Calculated properties

When In₃AuPt₂Y₃ (#189) is calculated with r²SCAN, the near-Fermi-level density of states (DOS, window half-width ≈ 0.2 eV) is 0.485 states/eV per atom.
We ran rVV10 on elemental bromine (#12) (at 4 gigapascals) and found that its volume is 27.2 A^3/atom. In the lab, Br (Cmce) at ambient pressure shows a volume of 31.89 Å³/atom (5 K, diffraction).